DFT results

When NaCaBO₃ (space group C2/c) is calculated with PBEsol, the CBM effective mass is 0.52 m_0.
When rhombohedral perovskite LaAlO₃ (+2.25% [11-20] uniaxial strain, lateral dimensions fixed) is calculated with PBE, the CBM effective mass is 0.75 m_0.
When Pb₃Ti₂SnO₉ (space group P4/mmm) is calculated with optB88-vdW, the CBM effective mass is 0.73 m_0.
We ran PBE on ordered Ga₀.₂₅Al₀.₇₅N (space group Cm) and found that its CBM effective mass is 0.28 m_0.
When BaSnTi₂O₆ (space group P4/mmm) is calculated with PBEsol+U (remark: doubtful), the CBM effective mass is 0.65 m_0.
We ran r²SCAN on Na₂ZnSiO₄ (space group Pc) (+2.4% (001) biaxial strain, out-of-plane dimension fixed) and found that its CBM effective mass is 0.43 m_0.
When In₂PCl (space group Pmn2₁) is calculated with PBE, the CBM effective mass is 0.25 m_0.
When In₂GaAl₃N₆ (space group Cm) (biaxial ε∥ = -1.5%, (001) plane) is calculated with PBE+D3, the CBM effective mass is 0.19 m_0.
When Hf2ZrS5Se (space group P3m1) is calculated with r2SCAN+D3(BJ), the CBM effective mass is 0.71 m_0.
We ran GFN1-xTB (tight binding) on PbSi₄C₅ (space group R3m) and found that its CBM effective mass is 0.42 m_0.
We ran RPBE on AlN (space group F-43m) and found that its CBM effective mass is 0.37 m_0.
We ran mBJ on KLaHf₂O₆ (space group Amm2) (at 8 GPa) and found that its CBM effective mass is 4.69 m_0.
When Ge3Si13 (space group Pm) (+1.5% biaxial strain in the (001) plane) is calculated with PBE (remark: doubtful), the CBM effective mass is 0.28 m_0.
When Na₂CaSe₂ (space group Ibam) is calculated with LDA, the CBM effective mass is 0.26 m_0.
We ran GFN1-xTB (tight binding) on ordered W₀.₅Mo₀.₅SSe (space group Pm) (biaxial ε∥ = -3%, (001) plane) (remark: doubtful: it relaxed to a cell whose proportions differ from the given one's by over 8%) and found that its CBM effective mass is 0.65 m_0.
We ran PBE on LuScTaNbO8 (space group P2) (+1.5% biaxial strain in the (010) plane) and found that its CBM effective mass is 3.62 m_0.
We ran PBEsol on AgCuCl₂ (space group P3m1) (biaxial ε∥ = +3.6%, (0001) plane) (remark: doubtful: the gap is so narrow that the bands may be inverted) and found that its CBM effective mass is 0.19 m_0.
As measured, SiC (phase not stated) has an electron mass of 0.6 m_e. We ran PBE on wurtzite SiC and found that its CBM effective mass is 0.36 m_0.
We ran LDA on ordered InSe₀.₅S₀.₅ (space group R3m) and found that its CBM effective mass is 0.08 m_0.
We ran PBEsol on a sheet of InGaSSe and found that its CBM effective mass is 0.20 m_0.
When ordered AlIn₀.₅Ga₀.₅O₃ (space group P-3m1) is calculated with mBJ, the CBM effective mass is 0.38 m_0.
When Mg₂Cd₃ZnTe₆ (space group C222) (+1% [100] uniaxial strain, lateral dimensions fixed) is calculated with r²SCAN, the CBM effective mass is 0.13 m_0.
When Ge₃SeTe₂ (space group C2/m) is calculated with BLYP (remark: doubtful), the CBM effective mass is 0.08 m_0.
In experiments on unstrained AgCl (Fm-3m), the electron mass is 0.302 m_e. We ran PBE+D3(BJ) on rock-salt AgCl (biaxial ε∥ = +0.8%, (111) plane) and found that its CBM effective mass is 0.27 m_0.
We ran LDA on RbCdI3 (space group P63mc) and found that its CBM effective mass is 0.50 m_0.
We ran PBEsol on KLaTi2O6 (space group Amm2) (+2% uniaxial strain along [100]) (remark: doubtful) and found that its CBM effective mass is 0.60 m_0.
We ran LDA on ordered Hf₀.₅Zr₀.₅NiSn (space group R3m) and found that its CBM effective mass is 0.51 m_0.
We ran PBEsol on ScTlMo₂O₈ (space group P-3m1) (uniaxial [0001] strain of -1.2%) (remark: doubtful) and found that its CBM effective mass is 1.31 m_0.
We ran GLLB-SC on ZnPbO₂ (space group P4mm) (uniaxial [100] strain of -3%) and found that its CBM effective mass is 0.39 m_0.
When K2La2Ti3O10 (space group I4/mmm) (+0.8% biaxial strain in the (110) plane) is calculated with PBE, the CBM effective mass is 0.64 m_0.
When RbBe₂BO₃F₂ (space group R32) (at the lattice parameters of KBe₂BO₃F₂) is calculated with r2SCAN+D3(BJ), the CBM effective mass is 0.53 m_0.
When Ba2ZrGeO6 (space group Amm2) (on the lattice of Pb2ZrGeO6) is calculated with optB86b-vdW, the CBM effective mass is 0.41 m_0.